r2SCAN gives silver lead tin chloride (Ag2PbSnCl6) (R3) a volume of 28.0 Å³/atom. PBEsol predicts that wurtzite BP (uniaxial strain ∥ [11-20]: +1.6%) has a volume of 11.7 Å³/atom. As measured, unstrained BP (F-43m) has a volume of 11.68 Å³/atom (diffraction). r²SCAN+rVV10 predicts that Cd1 Cl2 O2 Pb2 (C2/m) has a volume of 21.4 Å³/atom. r2SCAN gives Al3 Nb2 Ta1 Ti3 W3 (Imm2) (biaxial ε∥ = -1%, (001) plane) a volume of 16.3 Å³/atom. PBEsol predicts that Ag2 Ba1 Mg1 O8 V2 (P-3) (uniaxial strain ∥ [1-100]: +1.5%) has a volume of 13.4 Å³/atom. PBEsol predicts that Na2AuCoO4 (Pm) has a volume of 14.0 Å³/atom. HSE06 gives Ga4 Hg1 Sb4 Te1 (R3m) a volume of 30.1 Å³/atom. r2SCAN gives PbHg2MgTe2S2 (C2) a volume of 31.4 Å³/atom. LDA predicts that KHBrI (P1) has a volume of 33.6 Å³/atom. r2SCAN gives intermetallic Mn3Fe (Pm-3m) a volume of 10.3 Å³/atom. r2SCAN predicts that ordered Y3Sn0.5Si0.5C (Fm-3m) has a volume of 22.7 Å³/atom. r²SCAN+D4 predicts that Ca1 I6 Rb1 Sb1 (P312) (biaxial ε∥ = -0.75%, (0001) plane) has a volume of 47.0 Å³/atom. PET-MAD-S 1.6 (machine-learned potential) gives TiS2 (P42/mnm) (at 4 GPa) a volume of 18.6 Å³/atom. Measurements on TiS2 (C2/m) at ambient pressure find a volume of 39.12 Å³/atom (diffraction). r²SCAN+SOC gives CdN6 (C2) (+2.4% uniaxial strain along [100]) a volume of 14.5 Å³/atom. PET-OMat-S (machine-learned potential) gives intermetallic Ca2VNi2 (C2/m) a volume of 19.8 Å³/atom. HSE06 predicts that 10H-SiC (P3m1) (P = 16 GPa) has a volume of 9.7 Å³/atom. In experiments on SiC (P3m1) at ambient pressure, the volume is 10.34 Å³/atom (diffraction). PET-OMAD-S (machine-learned potential) predicts that intermetallic Pt4Al3Sn5 (P-43m) has a volume of 20.1 Å³/atom. PBEsol gives PdPt5Sn2 (I4/mmm) a volume of 16.0 Å³/atom. r2SCAN predicts that Ge1 O8 Zr3 (C2/m) has a volume of 11.9 Å³/atom. Experimentally, Ge1 O8 Zr3 (I-42m) has a volume of 10.91 Å³/atom (diffraction). WC gives cubic perovskite SrFeO3 a volume of 11.0 Å³/atom. r²SCAN+D3(BJ) predicts that cesium sodium aluminum hydride (Cs2NaAlH6) (Fm-3m) has a volume of 15.5 Å³/atom. r²SCAN+D3(BJ)-ATM predicts that radium tin oxide (RaSnO3) (Pm-3m) has a volume of 14.5 Å³/atom. SevenNet-l3i5+D3(BJ) (machine-learned potential) gives RbAgO2 (C2/c) a volume of 22.1 Å³/atom. MACE-MPA-0 (machine-learned potential) gives ordered Hf0.5Zr0.5Ag (P4mm) (remark: doubtful: it relaxed to a cell whose proportions differ from the given one's by over 8%) a volume of 19.8 Å³/atom. PBEsol gives FrK4Br5 (Immm) (+3.6% uniaxial strain along [010]) a volume of 39.4 Å³/atom. SCAN predicts that LuB2C2 (P4/mbm) has a volume of 9.6 Å³/atom. When LuB2C2 (P4/mbm) is measured, the volume is 9.76 Å³/atom (diffraction). r2SCAN predicts that platinum nickel silicide (PtNi3Si2) (P4mm) has a volume of 12.0 Å³/atom. PBEsol gives ordered Cd0.5Zn0.5Al2O4 (R3m) a volume of 10.1 Å³/atom. HSE06 gives ordered BaPdTe0.75Se0.25 (Imm2) a volume of 28.4 Å³/atom. PBEsol gives Mg4 O1 P2 (I4/mmm) a volume of 15.4 Å³/atom. PBEsol gives Ga4AlN3Sb2 (R3m) a volume of 16.2 Å³/atom. r2SCAN gives vanadium manganese silicide (VMnSi2) (F-43m) (remark: doubtful) a volume of 12.5 Å³/atom.